DFT results

When CaF2 (Fm-3m) is measured, the highest zone-centre phonon is 320 cm⁻¹ (fluorite, Raman spectroscopy).
Q: What does DFT-r2SCAN give for fluorite CaF<sub>2</sub> (remark: without LO-TO splitting)?
A: The highest zone-center phonon is 328 cm⁻¹.

Q: What does DFT-r2SCAN give for Hf6Rh7Ga16 (Fm-3m) (remark: has imaginary modes; without LO-TO splitting)?
A: The highest zone-center phonon is 259 cm⁻¹.

Q: What does r2SCAN+rVV10 give for Al<sub>3</sub>AgAs<sub>2</sub>Te<sub>2</sub> (P-4m2) (remark: without LO-TO splitting)?
A: The highest zone-center phonon is 381 cm⁻¹.

Task: estimate the DFT-r2SCAN result for Os<sub>4</sub>CeP<sub>12</sub> (Im-3) (remark: without LO-TO splitting).
Answer: highest zone-center phonon 452 cm⁻¹